How well do first-principles methods describe brucite-type Cd(OH)2?

Bulk modulus: calculated: r²SCAN+D4 53 GPa; vdW-DF-C09 61.93 GPa; r²SCAN+rVV10 56 GPa; SevenNet-0+D3(BJ) (machine-learned potential) 48.41 GPa; PBE+D3(BJ) 47.58 GPa; DFT (LDA) 65.02 GPa; rev-vdW-DF2 48.21 GPa | measured: 37.6 GPa (powder, 300 K, X-ray diffraction in a diamond anvil cell)
Highest zone-center phonon (calculated without LO-TO splitting): calculated: PET-OMAD-S+D3(BJ) (machine-learned potential) 3636 cm⁻¹; PBE+D3(BJ) 3684 cm⁻¹; r²SCAN+rVV10 3758 cm⁻¹; r²SCAN+D3(BJ)-ATM 3779 cm⁻¹; DFT (LDA) 3501 cm⁻¹; r²SCAN+D4 3773 cm⁻¹; MACE-MPA-0+D3(BJ) (machine-learned potential) 3712 cm⁻¹ | measured: 3607 cm⁻¹ (powder, infrared absorption)
Lattice constant a: calculated: PBE+D3(BJ) 3.553 Å; r²SCAN+D3(BJ) 3.512 Å; r²SCAN+rVV10 3.511 Å; rev-vdW-DF2 3.545 Å | measured: 3.475 Å; 3.48 Å (CdI2 type); 3.5 Å (hP3)